Simulation summary

Task: estimate the WC result for CsInBiH (P3m1).
Answer: reflectance at 589 nm 38.46 %, refractive index at 589 nm 3.683, extinction coefficient at 589 nm 1.416, refractive index at 193 nm 0.732 and extinction coefficient at 193 nm 1.242

Task: estimate the r²SCAN result for NbTa$_{3}$K$_{4}$O$_{12}$ (Im$\bar{3}$m) (+2% biaxial strain in the (111) plane, other dimensions held).
Answer: energy relative to the unstrained cell 13.96 meV/atom and mean in-plane stress, positive in tension 8.821 GPa

Task: estimate the PBEsol result for ZrHfGe$_{2}$As$_{2}$ (P4mm).
Answer: formation energy -0.77 eV/atom

Task: estimate the MS-B86bl result for CuMnLa$_{2}$Si$_{4}$ (Amm2).
Answer: magnetic moment 0.36 μB/atom

Q: What does r²SCAN give for hexagonal titanium diboride (+1.2% uniaxial strain along [11-20])?
A: The density of states within about 0.2 eV of the Fermi level is 0.130 states/eV per atom, the energy relative to the unstrained cell is 2.445 meV/atom and the uniaxial stress, positive in tension is 7.623 GPa.

Q: What does HSE06 give for ZnMg$_{2}$HgTe$_{4}$ (Pmm2)?
A: The volume is 32.8 Å³/atom.

Q: What does r²SCAN give for SrGeP$_{2}$O$_{8}$ (C2/m) (-2.4% biaxial strain in the (001) plane)?
A: The lattice constant a is 7.664 Å, the lattice constant b is 4.966 Å, the lattice constant c is 7.458 Å, the density is 4.113 g/cm³, the mean distance to the nearest neighbour is 1.636 Å and the shortest distance from P to its first shell of neighbours is 1.505 Å.

Q: What does r²SCAN give for SnIr (Pm$\bar{3}$m)?
A: The volume is 17.4 Å³/atom.
Experimentally, SnIr (P63/mmc) has a volume of 19.05 Å³/atom (diffraction).

Q: What does r²SCAN give for TlIrNbLi (F$\bar{4}$3m)?
A: The bulk modulus is 163 GPa.

Task: estimate the HSE06 result for SnGeO$_{4}$ (I$\bar{4}$).
Answer: volume 19.6 Å³/atom

Task: estimate the GAM result for AsInO$_{3}$ (Pnma).
Answer: formation energy -1.24 eV/atom

Task: estimate the HSE06 result for Cd3Zn3S2Se4 (P3m1).
Answer: computed smallest direct gap 1.799 eV and hole mass (harmonic mean over directions) 0.395 m_e

Task: estimate the r²SCAN result for Tl5Br4I (C2/m) (remark: doubtful).
Answer: electron effective mass 0.32 m_e

Task: estimate the r²SCAN result for Cd$_{2}$Ag$_{4}$SiGeSe$_{4}$Te$_{4}$ (C2).
Answer: formation energy -0.30 eV/atom

Task: estimate the SevenNet-0 (machine-learned potential) result for Lu$_{3}$Si$_{5}$N$_{9}$O (Pbcm).
Answer: volume 11.7 Å³/atom

Q: What does PBEsol+SOC give for In$_{2}$Pu (Cmmm) (remark: not the ground state)?
A: The density of states within about 0.4 eV of the Fermi level is 1.909 states/eV per atom, the largest spin moment on one atom is 4.732 μB and the largest orbital moment on one atom, in size is 2.301 μB.

Q: What does rVV10 give for C$_{36}$H$_{30}$Se$_{6}$ (P$\bar{1}$)?
A: The formation energy is 0.01 eV/atom.

Task: estimate the rev-vdW-DF2 result for Sn$_{2}$VSe$_{6}$ (C2/m).
Answer: volume 24.1 Å³/atom

Q: What does r²SCAN+D3(BJ) give for C$_{14}$H$_{16}$Cl$_{2}$N$_{2}$O$_{6}$ (P$\bar{1}$) (at 2 GPa)?
A: The lattice constant a is 4.823 Å, the lattice constant b is 6.725 Å, the lattice constant c is 11.45 Å, the density is 1.864 g/cm³, the mean distance to the nearest neighbour is 1.161 Å and the shortest distance from N to its first shell of neighbours is 1.018 Å.
When C14H16Cl2N2O6 (P-1) is measured, a = 4.966, b = 7.477, c = 11.845 Å (single crystal, 180 K, single-crystal X-ray diffraction, on the paper's own axes).

Task: estimate the r²SCAN result for Al$_{2}$In$_{3}$P$_{5}$ (R3m) (-2% biaxial strain in the (11-20) plane).
Answer: lattice constant c 48.76 Å, density 4.006 g/cm³, mean distance to the nearest neighbour 2.420 Å, shortest distance from P to its first shell of neighbours 2.327 Å, longest distance from P to its first shell of neighbours 2.531 Å and strain normal to the (11-20) plane 1.430 %

Task: estimate the HSE03 result for tungsten mononitride (Pnma).
Answer: density of states within about 0.2 eV of the Fermi level 0.290 states/eV per atom

Task: estimate the HSE06 result for Mg$_{3}$Pb$_{3}$SSe$_{5}$ (P3m1).
Answer: computed smallest direct gap 1.405 eV

Task: estimate the DD-r²SCANH result for cubic NO2 (Im-3).
Answer: computed smallest direct gap 6.585 eV and median energy of the optical transitions 9.874 eV

Task: estimate the PET-OMat-S (machine-learned potential) result for HfTiMoCo (P4mm).
Answer: shear modulus (Hill average) 51.13 GPa, Young's modulus (Hill average) 138.9 GPa, elastic constant C11 241.4 GPa, elastic constant C12 149.3 GPa, elastic constant C13 104.5 GPa and elastic constant C33 267.4 GPa